{"formula": "trigonal Cd3Mg3S2Te4", "sg": "P3m1, #156", "xc": "HSE06 hybrid DFT", "calculated E_gap [eV]": 1.27}
{"formula": "tetragonal Cs2NaSbO4", "sg": "I-4, #82", "case": "under 1 GPa pressure", "xc": "HSE06 hybrid DFT", "calculated E_gap [eV]": 4.58}
{"formula": "Hf2SeS", "sg": "P-3m1", "xc": "HSE06 hybrid DFT", "calculated E_gap [eV]": 0.00}
{"formula": "MnRu5Sn6", "sg": "C2/m", "xc": "r2SCAN meta-GGA", "calculated E_gap [eV]": 0.00}
{"formula": "cubic Fr2TeCl6", "sg": "Fm-3m, #225", "case": "(110) in-plane biaxial strain of +2.4%, no out-of-plane cell relaxation", "xc": "CAM-B3LYP", "calculated E_gap [eV]": 6.24}
{"formula": "Ba3NbFe2S9", "sg": "P-3m1", "case": "at 0.5 GPa", "xc": "r2SCAN meta-GGA", "calculated E_gap [eV]": 0.00}
{"formula": "tetragonal FeAu9Zn2", "sg": "P4/mmm, #123", "xc": "MS-B86bl", "calculated E_gap [eV]": 0.00}
{"formula": "monoclinic C10H6O6", "sg": "C2/c, #15", "case": "under 3 GPa pressure", "xc": "DD-PBE0", "calculated E_gap [eV]": 4.05}
{"formula": "D022 NbPd3", "case": "under biaxial strain of -2.4% in the (001) plane", "xc": "r2SCAN meta-GGA", "calculated E_gap [eV]": 0.00}
{"formula": "SiAs", "sg": "R3m", "case": "on the lattice of SiP", "xc": "r2SCAN+D3(BJ)+SOC", "calculated E_gap [eV]": 0.36, "measured": "unstrained SiAs (C2/m): band gap 1.45 eV (powder, diffuse reflectance)"}
{"formula": "monoclinic RbLiCuAs", "sg": "P2_1/m, #11", "case": "under biaxial strain of +3% in the (001) plane", "xc": "evGW0@PBEsol", "calculated E_gap [eV]": 1.00}
{"formula": "tetragonal Cs4CrS4", "sg": "I-42m, #121", "xc": "optB88-vdW", "calculated E_gap [eV]": 0.72}